{"formula": "NbVO5", "sg": "P4/n, No. 85", "xc": "r2SCAN+U", "density [g/cm3]": 4.03, "energy relative to the most stable decomposition products [meV per atom]": 7}
{"formula": "AgGaGe2AsP3", "sg": "P1, No. 1", "xc": "HSE06", "calculated smallest valence-to-conduction band separation at the same k-point [eV]": 0.96, "calculated SOC-corrected band gap [eV]": 0.88}
{"formula": "Ti3N5", "sg": "I4/m", "xc": "r2SCAN", "density [g/cm3]": 4.17, "energy relative to the most stable decomposition products [meV per atom]": 96, "cohesion energy [eV per atom]": 6.15, "electronic DOS g(E_F) [per eV per atom]": 0.33}
{"formula": "Ca3YMg2C6P4", "sg": "P3m1", "xc": "r2SCAN", "magnetic moment per atom [μB/atom]": 0.00}
{"formula": "KLiZnSbP(201) surface", "sg": "P4/nmm, No. 129", "xc": "r2SCAN+rVV10", "remark": "perhaps lowered by a distortion", "E_surf [J/m2]": 0.51}
{"formula": "rhombohedral LaGaO3", "xc": "HSE06", "calculated smallest valence-to-conduction band separation at the same k-point [eV]": 5.60, "calculated SOC-corrected band gap [eV]": 5.47, "measured": "LaGaO3 (Pnma): band gap = 4.4 eV"}
{"formula": "MgSb2Se2S2", "sg": "Pnma", "case": "(103) surface", "xc": "r2SCAN", "E_surf [J/m2]": 0.26}
{"formula": "ScNb4C4N", "sg": "I4/mmm, No. 139", "xc": "r2SCAN", "mean atomic volume [A^3/atom]": 11.3}
{"formula": "AgCu3O2(111) surface", "sg": "I4_132, No. 214", "xc": "r2SCAN+U", "E_vac − E_VBM [eV]": 5.05}
{"formula": "TiTeSe2O8", "sg": "Ibca, No. 73", "xc": "HSE06, on the structure from r2SCAN+rVV10", "ion-clamped dielectric constant from the HSE06 hybrid functional": 4.66}
{"formula": "Cd2GaSbS2", "sg": "Cmc2_1, No. 36", "xc": "r2SCAN+rVV10", "mean atomic volume [A^3/atom]": 26.0}
{"formula": "PHF4", "sg": "Pbcm, No. 57", "xc": "the Bethe-Salpeter equation for an X-ray absorption spectrum (on r2SCAN's bands)", "X-ray absorption cross section at the first maximum of the phosphorus K edge from the Bethe–Salpeter equation [Mb]": 0.57}
{"formula": "MgSnP2", "sg": "P4_12_12, No. 92", "xc": "HSE06", "calculated band gap [eV]": 1.93}
{"formula": "ReTcB4", "sg": "Pmmn, No. 59", "case": "spin-orbit: if heavy", "xc": "Ziman's formula (on r2SCAN's electron-phonon coupling, with PBEsol's spin-orbit correction)", "(1/ρ)(dρ/dT) of the phonon-limited resistivity at 300 K in r2SCAN with any SOC correction [% per K]": 0.469}
{"formula": "MgAlTi6N8", "sg": "Fm-3m, No. 225", "case": "wavelength: 633, thickness: 10", "xc": "PBEsol", "minimum principal-axis plasma energy ħω_p,min [eV]": 5.75, "ω_p,mid/ω_p,max (principal values)": 1, "R(633 nm) [%]": 30, "negative of the ratio of the real to the imaginary part of the permittivity at 633 nm": 0.27, "CIELAB L*": 52, "red–green coordinate a*": 16}
{"formula": "Hg2Hf7O16", "sg": "R-3, No. 148", "xc": "r2SCAN", "formation energy per atom [eV per atom]": -3.17}